Formula	Symmetry	Case	measured	Functional	Remark	Result
PdAs2	I4/mmm	-1.2% biaxial strain in the (001) plane	-	PBE+D3(BJ)	-	density of states within about 0.2 eV of the Fermi energy 0.415 states/eV per atom; avg. Fermi velocity vF 7.781 10⁵ m/s; E_strain 2.069 meV/atom; average of the two in-plane principal stresses (tension taken as positive) -1.574 GPa
KLaO6Ru2	P4/mmm	-	-	DFT-PBE	-	density of states within about 0.2 eV of the Fermi energy 0.698 states/eV per atom; spin polarization ratio near the Fermi energy 13.73 %; highest spin moment of any atom 0.274 μ_B
InLi2Pb	Fm-3m	-	-	revPBE	doubtful	density of states within about 0.2 eV of the Fermi energy 0.412 states/eV per atom; avg. Fermi velocity vF 10.60 10⁵ m/s
η-Cu2In	P63/mmc	-	-	DFT-r2SCAN	-	density of states within about 0.2 eV of the Fermi energy 0.172 states/eV per atom
Fe2Co2MnNi	P4/mmm	on the lattice of Fe2Co2PtNi	-	DFT-PBEsol	-	density of states within about 0.2 eV of the Fermi energy 0.929 states/eV per atom; spin polarization ratio near the Fermi energy -58.76 %; highest spin moment of any atom 3.255 μ_B
C2HgPbTi4	P-6m2	-	-	revPBE	-	density of states within about 0.2 eV of the Fermi energy 0.392 states/eV per atom
N2NbTa	Imm2	+0.8% biaxial strain parallel to (001)	-	DFT-PBEsol	-	density of states within about 0.2 eV of the Fermi energy 0.065 states/eV per atom; E_strain 3.075 meV/atom; average of the two in-plane principal stresses (tension taken as positive) 6.043 GPa
Al2CoCu	R3m	+2% biaxial strain parallel to (10-10)	-	DFT-PBE	-	density of states within about 0.2 eV of the Fermi energy 0.764 states/eV per atom; avg. Fermi velocity vF 3.112 10⁵ m/s; spin polarization ratio near the Fermi energy -47.97 %; highest spin moment of any atom 1.131 μ_B; E_strain 5.096 meV/atom; average of the two in-plane principal stresses (tension taken as positive) 3.124 GPa
rhombohedral bismuth ferrite	-	-	ordered moment 4.11 μB (rhombohedrally distorted perovskite, single crystal, for Fe)	DFT-PBE	not the ground state	density of states within about 0.2 eV of the Fermi energy 0.603 states/eV per atom; spin polarization ratio near the Fermi energy -56.85 %; highest spin moment of any atom 3.358 μ_B; relative energy E_rel (reference: Pnma structure) 2.60 meV/atom
Al4CoNiPt2	Amm2	+1.5% biaxial strain parallel to (001)	-	DFT-PBEsol	-	density of states within about 0.2 eV of the Fermi energy 0.503 states/eV per atom; E_strain 4.963 meV/atom; average of the two in-plane principal stresses (tension taken as positive) 3.945 GPa
ruthenium	-	-	-	BLYP	-	density of states within about 0.2 eV of the Fermi energy 0.899 states/eV per atom; avg. Fermi velocity vF 6.339 10⁵ m/s
AlFe2MnO6	P4/mmm	at a pressure of 8 GPa	-	DFT-r2SCAN	-	density of states within about 0.2 eV of the Fermi energy 0.364 states/eV per atom; spin polarization ratio near the Fermi energy -97.80 %; highest spin moment of any atom 3.809 μ_B
BiCaFeO6Pb	F-43m	fixed PbCaFeNbO6 cell	-	RPBE	-	density of states within about 0.2 eV of the Fermi energy 0.265 states/eV per atom; spin polarization ratio near the Fermi energy -79.48 %; highest spin moment of any atom 2.474 μ_B
shandite-type Ni3S2Tl2	-	-	-	DFT-r2SCAN	-	density of states within about 0.2 eV of the Fermi energy 0.553 states/eV per atom
As3BiGa4	Pmm2	at a pressure of 4 GPa	-	DFT-PBEsol	-	density of states within about 0.2 eV of the Fermi energy 0.014 states/eV per atom
AsCuF3Li4	P6/mmm	at a pressure of 1.5 GPa	-	revPBE	-	density of states within about 0.2 eV of the Fermi energy 0.449 states/eV per atom
MoReS4	-	sheet, -0.5% uniaxial strain along a shortest lattice vector	-	DFT-PBE	-	density of states within about 0.2 eV of the Fermi energy 0.477 states/eV per atom
NbWCN	Pmma	-4.5% biaxial strain in the (001) plane, other dimensions held	-	DFT-r2SCAN	-	density of states within about 0.2 eV of the Fermi energy 0.180 states/eV per atom; average of the two in-plane principal stresses (tension taken as positive) -47.52 GPa
Fe2Ni	I4/mmm	started as Fmmm	-	DFT-r2SCAN	-	density of states within about 0.2 eV of the Fermi energy 0.689 states/eV per atom; avg. Fermi velocity vF 4.207 10⁵ m/s; spin polarization ratio near the Fermi energy -58.55 %; highest spin moment of any atom 2.848 μ_B; relative energy E_rel (reference: I4/mmm structure) 0.00 meV/atom
zinc silicon nitride	P-6m2	-	-	DFT-PBE	-	density of states within about 0.2 eV of the Fermi energy 0.279 states/eV per atom; avg. Fermi velocity vF 5.109 10⁵ m/s
ZrTe2	-	sheet	-	DFT-PBE	-	density of states within about 0.2 eV of the Fermi energy 0.276 states/eV per atom
BrPTi2	P-6m2	-	-	MS2	-	density of states within about 0.2 eV of the Fermi energy 0.556 states/eV per atom; avg. Fermi velocity vF 2.427 10⁵ m/s
ZrTa2Si3	P-3m1	-	-	DFT-PBE	-	density of states within about 0.2 eV of the Fermi energy 0.542 states/eV per atom
B4Fe3Ni	Cm	-1% axial strain in the [100] direction	-	DFT-PBE	-	density of states within about 0.2 eV of the Fermi energy 0.623 states/eV per atom; spin polarization ratio near the Fermi energy -19.42 %; highest spin moment of any atom 1.051 μ_B; E_strain 0.625 meV/atom; axial stress under uniaxial loading (tensile positive) -2.567 GPa